Computed values

r²SCAN run on Cl2 F1 La1 (C2/c), nonmagnetic calculation finished: modulus of elasticity in shear = 19 GPa, Young's modulus = 50 GPa
HSE run on As1 P1 (Cmc21) finished: calculated VBM–CBM gap = 0.39 eV; vs lab value: P0.5As0.5 (alloy, Cmce): band gap 0.26 eV (absorption edge from polarised infrared reflection)
r²SCAN run on Li3Ga2AlO6 (C2/m) finished: ΔE_f = -2.44 eV/atom
r²SCAN run on Cu3 Ir2 Os3 (P-6m2) finished: E_hull (compound itself excluded from the hull) = 44 meV/atom, total DOS at the Fermi energy = 0.68 per eV per atom
r2SCAN+rVV10 run on ScAgGe (F-43m) finished: net magnetization = 0.00 μ_B/atom
r²SCAN run on Al4 Co1 Ga1 Sc1 (P4/mmm) finished: volume per atom = 15.8 Å³ per atom
r2SCAN+U run on Ba3CrO5 (P4/mbm) finished: ΔE_f = -2.73 eV/atom
GGA-PBE run on Ga1 K2 Li1 P2 (Ibam) finished: net magnetization = 0.00 μ_B/atom
HSE run on Bi1 K2 La1 Te4 (P2/m) finished: calculated VBM–CBM gap = 2.09 eV
r²SCAN run on F7 Hf1 Rb3 (P4/mbm) finished: ΔE_f = -3.53 eV/atom
r2SCAN+rVV10 run on HgIn2S4 (Fd-3m) finished: volume per atom = 23.1 Å³ per atom; vs lab value: volume 22.57 Å³/atom (diffraction)
r²SCAN run on Mo1 Ti1 V1 (Pnma) finished: ΔE_f = -0.04 eV/atom